formula; symmetry; system; method; result; experimental value
As2 Ga7 N5; R3m, #160; -; PBEsol; electronic density of states near the Fermi level (within about 0.4 eV) 0.141 states/eV per atom; -
Ag1 Pd3 Pt1 Sr1; R3m, #160; -; r2SCAN+SOC; "electronic density of states near the Fermi level (within about 0.4 eV) 0.577 states/eV per atom; enthalpy of mixing ΔH_mix from the F-43m end members SrPd4Ag and SrPt4Ag -1.201 meV/atom"; -
Al1 Cu2 Pt1; P4/mmm, #123; -; rVV10+SOC; electronic density of states near the Fermi level (within about 0.4 eV) 0.364 states/eV per atom; -
Sr2PdPtBi2; Pc; -; PBEsol; "electronic density of states near the Fermi level (within about 0.4 eV) 0.444 states/eV per atom; Voigt–Reuss–Hill shear modulus 20.18 GPa; E_VRH 54.47 GPa; VRH Poisson's ratio 0.350; longitudinal sound velocity vl (polycrystalline) 3.138 km/s; shear sound speed (polycrystalline) 1.508 km/s"; -
HfTi2V6Mn3; Immm; -3.6% biaxial strain in the (001) plane, other dimensions held; BEEF-vdW; electronic density of states near the Fermi level (within about 0.4 eV) 0.991 states/eV per atom; -
B1 Co2; I4/mcm, #140; -; PBEsol; "electronic density of states near the Fermi level (within about 0.4 eV) 1.061 states/eV per atom; degree of spin polarisation around EF -47.30 %; max. Γ phonon freq. (computed cell) 526.3 cm^-1; highest spin magnetic moment among all atomic sites 0.950 Bohr magnetons"; ordered moment = 0.764 μB (for Co, saturation magnetization)
Ca1 Ge2 Zn2; Fmmm, #69; -; r²SCAN; "electronic density of states near the Fermi level (within about 0.4 eV) 0.239 states/eV per atom; max. Γ phonon freq. (computed cell) 255.4 cm^-1"; -
Ti3C2Al; P63/mmc; -; PBEsol; electronic density of states near the Fermi level (within about 0.4 eV) 0.319 states/eV per atom; -